First-principles data

[DFT-PBEsol] orthorhombic As2 B5 P3 (Imm2): ΔEf = -0.26 eV atom⁻¹
[DFT (LDA)] monoclinic Ge1 Mn1 P2 Se6 (C2), 2D form, 1-layer slab (remark: doubtful: it includes the strain energy of another functional's geometry): ΔEf = -0.07 eV atom⁻¹
[DFT (r2SCAN)] alpha-cristobalite-like CO2 (P41212) (remark: doubtful: it includes the strain energy of another functional's geometry): ΔEf = -0.92 eV atom⁻¹
[revPBE] monoclinic Be4 S3 Se1 Te6 Zn6 (Pm) (remark: doubtful: it includes the strain energy of another functional's geometry): ΔEf = -0.50 eV atom⁻¹
[DFT-PBE] rutile WO2 (P42/mnm): ΔEf = -1.83 eV atom⁻¹ [observed: WO2 (P21/c): formation enthalpy -560.7 kJ/mol (298 K)]
[DFT (r2SCAN)] hexagonal ReB2 (P63/mmc) (remark: doubtful: it includes the strain energy of another functional's geometry): ΔEf = -0.46 eV atom⁻¹
[DFT (r2SCAN)] WMo2C3 (P-6m2): ΔEf = -0.21 eV atom⁻¹
[DFT-PBEsol] boron subarsenide (B6As): ΔEf = -0.17 eV atom⁻¹
[WC] rhombohedral lithium tantalum niobium oxide Li2TaNbO6 (R3) (remark: doubtful: it includes the strain energy of another functional's geometry): ΔEf = -2.76 eV atom⁻¹
[DFT-PBE] monoclinic ordered Mg0.375Zn0.625S (Pm) (remark: doubtful: it includes the strain energy of another functional's geometry): ΔEf = -1.01 eV atom⁻¹
[DFT (LDA)] 3R-MoTe2 (R3m) (remark: doubtful: it includes the strain energy of another functional's geometry): ΔEf = -0.28 eV atom⁻¹ [observed: MoTe2 (P21/m): formation enthalpy -84 kJ/mol (powder, 298.15 K, quoted from O'Hare and Hope)]
[DFT (r2SCAN)] monoclinic HfO2 (P21/c) (remark: doubtful: it includes the strain energy of another functional's geometry): ΔEf = -3.80 eV atom⁻¹ [observed: formation enthalpy -1113 kJ/mol (monoclinic, 298 K)]
[SevenNet-0 (machine-learned potential)] monoclinic Cd2 Ga2 Ge1 O8 Zn1 (Cm): ΔEf = -1.50 eV atom⁻¹
[PET-OMAD-S (machine-learned potential)] hexagonal titanium mercury lead carbide Ti4HgPbC2 (P-6m2): ΔEf = -0.68 eV atom⁻¹
[DFT-PBE] cubic manganese aluminum gallium carbide Mn6AlGaC2 (Fm-3m): ΔEf = -0.17 eV atom⁻¹
[DFT-PBEsol] In3Ga3As2P4 (Cm): ΔEf = -0.25 eV atom⁻¹